DFT results

* Al₃PAs₂ (No. 44), -1% uniaxial strain parallel to [100]: PET-OMat-S (machine-learned potential) atomic volume 22.5 Å3/atom
* Y₂ScInN₄ (No. 119), biaxially strained by +4.5% in the (001) plane: PW91 effective mass of electrons 0.38 m_e
* Cd₂MgS₃ (No. 156), (0001) in-plane biaxial strain of +3.6%, no out-of-plane cell relaxation: LDA theoretical VBM–CBM gap 1.18 eV
* SnSc₂S₂Te₂ (No. 119): PET-MAD-S 1.6 (machine-learned potential) E_f -1.15 eV per atom
* bcc Fe (Im-3m): PBEsol total magnetic moment per atom 2.12 μ_B/atom [experiment: saturation moment per atom = 2.2 μB (bcc)]
* HfZr₂TiO₈ (No. 6): WC theoretical VBM–CBM gap 3.06 eV
* C54-titanium disilicide, pressurized to 4.5 GPa: PW91 theoretical VBM–CBM gap 0.00 eV [experiment: TiSi2 (face-centred orthorhombic, Fddd) at ambient pressure: band gap = 0 eV (a metal, no gap)]
* Ti₄FeS₈ (No. 12), pressurized to 2.5 GPa: r2SCAN theoretical VBM–CBM gap 0.00 eV
* ZrS₃ (zirconium trisulphide) (No. 11), (001) in-plane biaxial strain of +2%, no out-of-plane cell relaxation: HSE06@PBE theoretical Eg^dir 2.285 eV [experiment: unstrained ZrS3 (ZrSe3 type, P21/m): smallest direct gap = 2.57 eV (single crystal, E perpendicular to b, optical absorption)]
* AuCuSn₂ (No. 187): PET-OMat-S (machine-learned potential) K0 71 GPa
* BaSrTi₂O₆ (BST 50/50) (No. 123): r2SCAN a-axis length 5.590 Å, cell length c 3.947 Å, density ρ 5.609 g/cc, average nearest-neighbor distance 2.137 Å, shortest Ba–neighbor distance in the first coordination shell 2.795 Å, maximum distance from Ba to its first-shell neighbors 2.815 Å
* AlV (No. 187): PBE (remark: doubtful: it includes the strain energy of another functional's geometry) E_f -0.15 eV per atom
* AlN (Fm-3m): PET-OMAD-S (machine-learned potential) (remark: without LO-TO splitting) highest optical phonon frequency at Γ 452 cm⁻¹ [experiment: AlN (F-43m): highest zone-centre phonon = 646 cm⁻¹ (film, infrared spectroscopic ellipsometry)]
* TiSiO₄ (titanium orthosilicate) (No. 65): LDA (VWN) effective mass of electrons 0.83 m_e
* WTi3Si4 (Pmm2), -1.5% uniaxial strain along [001]: optB88-vdW electronic DOS in a window of about ±0.2 eV centered on the Fermi energy 0.500 states/eV per atom
* Fe₂PdNi (No. 123), biaxially strained by +3% in the (001) plane: revTPSS total magnetic moment per atom 1.68 μ_B/atom
* Al₄PNS₃ (No. 187): PBEsol E_f -0.42 eV per atom
* wurtzite ZnS (P63mc), -2.4% biaxial strain in the (0001) plane: HSE06@PBE theoretical Eg^dir 3.235 eV [experiment: unstrained ZnS (2H, P63mc): band gap = 3.91 eV (2 K, gap at Gamma)]
* Al₅PAs₄ (No. 8), cell parameters taken from Ga₅PAs₄: r2SCAN+D4 (remark: doubtful) effective mass of electrons 0.32 m_e
* GaS (gallium monosulfide), nanosheet: PET-OMAD-S (machine-learned potential) average in-plane Young's modulus of the sheet 78.79 N/m
* rock-salt zinc monoxide: rev-vdW-DF2 density ρ 6.764 g/cc, average nearest-neighbor distance 2.154 Å, a-axis length 4.307 Å, smallest separation between any zinc atom and another atom 2.154 Å [experiment: density = 6.91 g/cm³ (rock salt), a = 4.275 Å (rocksalt, high-pressure phase, X-ray diffraction)]
* iron microcline (KFeSi₃O₈): PBE+U a-axis length 7.472 Å, unit-cell parameter b 7.726 Å, cell length c 8.229 Å
* TiGeO₄ (No. 14), -4.5% uniaxial strain parallel to [100]: PET-MAD-S 1.6+D3(BJ) (machine-learned potential) atomic volume 9.6 Å3/atom
* HfNb₃N₄ (No. 8): revPBE electronic DOS in a window of about ±0.4 eV centered on the Fermi energy 0.318 states/eV per atom
* InSbSeTe2 (Imm2): PET-MAD-S 1.6 (machine-learned potential) (remark: without LO-TO splitting) highest optical phonon frequency at Γ 153 cm⁻¹
* Na₂MnCl₄ (No. 55), +3% axial strain along [001] at fixed cross-section: PBE (remark: doubtful) effective mass of electrons 3.07 m_e
* W₄Se₅Te₃ (No. 6): optB88-vdW (remark: doubtful: it includes the strain energy of another functional's geometry) E_f -0.33 eV per atom
* ReO3-type tungstia: PBE minimum optical phonon frequency ω_min at the Γ point (imaginary modes negative) -272.1 cm⁻¹
* CaCu5-type LaCo₅ (No. 191), pressurized to 3 GPa: MACE-MPA-0 (machine-learned potential) atomic volume 14.2 Å3/atom [experiment: LaCo5 (P6/mmm) at ambient pressure: volume = 14.96 Å³/atom (diffraction)]
* In₄YSc₃N₈ (No. 156): PET-OMat-S (machine-learned potential) K0 120 GPa
* ZnSiO₃ (zinc metasilicate) (No. 12), -2.25% uniaxial strain parallel to [010]: PBEsol a-axis length 12.32 Å, unit-cell parameter b 2.755 Å, cell length c 5.711 Å, density ρ 5.025 g/cc, average nearest-neighbor distance 1.766 Å, shortest Zn–neighbor distance in the first coordination shell 1.894 Å [experiment: unstrained ZnSiO3 (amorphous): density = 3.86 g/cm³ (glass)]
* Sc₂AlGaN₄ (No. 156), -3.6% uniaxial strain parallel to [1-100]: PBEsol (remark: doubtful) hole effective mass (harmonic mean over directions) 0.675 m_e